First-principles data

Compound	Symmetry	Case	Functional	Remark	Result	experiment
HfTi₄Se₁₀	P3̄m1	substitutional Ta impurity at the Ti site (site 2 of 2), site fraction 1/12	DFT (PBE)	-	density of states within about 0.4 eV of the Fermi level 0.318 states/eV per atom	-
L12 LuPd₃	-	neutral Lu vacancy, simulation box of 32 atoms	r2SCAN meta-GGA	doubtful	density of states within about 0.4 eV of the Fermi level 0.629 states/eV per atom	-
InBP₂	P3m1	neutral P vacancy (4-fold site), simulation box of 36 atoms	r²SCAN+rVV10	-	density of states within about 0.4 eV of the Fermi level 0.118 states/eV per atom	-
TaNb₇C₂N₂	Pm	-	DFT (PBEsol)	-	density of states within about 0.4 eV of the Fermi level 0.420 states/eV per atom; energy of mixing from Nb4CN and Ta4CN in the P21/m structure -0.319 meV/atom	-
C15 ZrMo2	Fd-3m	W substituting for Mo, 1 in 16	r2SCAN meta-GGA	-	density of states within about 0.4 eV of the Fermi level 0.540 states/eV per atom	-
SnGeSe₄	P3̄m1	substitutional In impurity at the Sn site, site fraction 1/4	vdW-DF	doubtful	density of states within about 0.4 eV of the Fermi level 0.334 states/eV per atom	-
D023 ZrAl₃	-	-	DFT-LDA	-	density of states within about 0.4 eV of the Fermi level 0.265 states/eV per atom	-
HfNbZr2Ti2N6	Pm	Sn substituting for Zr (site 1 of 2), 1 in 4	DFT (PBEsol)	-	density of states within about 0.4 eV of the Fermi level 0.398 states/eV per atom	-
TiOBr	-	substitutional Pt impurity at the Ti site in a sheet, dopant: Pt, 12.5%	r2SCAN meta-GGA	doubtful: the average over energy may be far from the value at the Fermi level itself, and can even change the other way	density of states within about 0.4 eV of the Fermi level 0.443 states/eV per atom	-
Au₂SiP₂	Cmcm	-	DFT-LDA	-	density of states within about 0.4 eV of the Fermi level 0.310 states/eV per atom	-
AgAl₃	Cmmm	neutral Al vacancy (next to 2 Ag and 10 Al), simulation box of 32 atoms	DFT (PBEsol)	-	density of states within about 0.4 eV of the Fermi level 0.367 states/eV per atom	-
HfZr₇N₈	C2/m	neutral Zr vacancy (site 1 of 4), simulation box of 32 atoms	DFT (PBE)	-	density of states within about 0.4 eV of the Fermi level 0.278 states/eV per atom	-
Ge₄Si₃C	R3m	substitutional As impurity at the Ge site (site 2 of 4), site fraction 1/16	GFN1-xTB (tight binding)	-	density of states within about 0.4 eV of the Fermi level 0.163 states/eV per atom	-
ZrTiSi₂	Pmn2₁	-	DFT (PBE)	-	density of states within about 0.4 eV of the Fermi level 0.383 states/eV per atom	-
ZrP2	Pnma	-	DFT (PBEsol)	-	density of states within about 0.4 eV of the Fermi level 0.185 states/eV per atom	-
hexagonal HfB₂	-	substitutional Mg impurity at the Hf site, dopant: Mg, 25%	RPBE	-	density of states within about 0.4 eV of the Fermi level 0.148 states/eV per atom	-
FeMn	Pm3̄m	substitutional Ni impurity at the Mn site, dopant: Ni, 6.25%	DFT (PBEsol)	-	density of states within about 0.4 eV of the Fermi level 1.359 states/eV per atom; spin polarisation near the Fermi level 41.14 %; net spin moment of the cell 48.6 μB; largest spin moment on one atom 1.873 μB	-
α-MgPd₃	I4/mmm	substitutional Cd impurity at the Pd site (site 1 of 3), dopant: Cd, 16.7%	r2SCAN meta-GGA	-	density of states within about 0.4 eV of the Fermi level 0.293 states/eV per atom	-
Ti5C2N3	R-3m	neutral Ti vacancy (site 2 of 3), 40-atom cell	DFT (PBE)	-	density of states within about 0.4 eV of the Fermi level 0.266 states/eV per atom	-
SnSiGe₂	P4̄m2	-	DFT (PBE)	-	density of states within about 0.4 eV of the Fermi level 0.059 states/eV per atom	-
SnSi₅GeC₅	Pm	-	SCAN	-	density of states within about 0.4 eV of the Fermi level 0.071 states/eV per atom	-
LiHg₃	P6₃/mmc	neutral H interstitial, biaxial ε_∥ = +1.2% on (0001), 24 atoms/cell	PBE+D3	-	density of states within about 0.4 eV of the Fermi level 0.278 states/eV per atom	-
RhLiPb₄	I422	-	DFT (PBEsol)	-	density of states within about 0.4 eV of the Fermi level 0.476 states/eV per atom	-
rock-salt ZrN	-	-	r2SCAN meta-GGA	-	density of states within about 0.4 eV of the Fermi level 0.322 states/eV per atom; shear modulus (Hill average) 159.4 GPa; Young's modulus (Hill average) 398.1 GPa; elastic constant C11 566.5 GPa; elastic constant C12 113.0 GPa; elastic constant C44 125.5 GPa	shear modulus 157 GPa (cubic rocksalt), Young's modulus 510 GPa (fcc), C11 471 GPa (295 K, neutron scattering), C12 88 GPa (295 K, neutron scattering), C44 138 GPa (rock salt)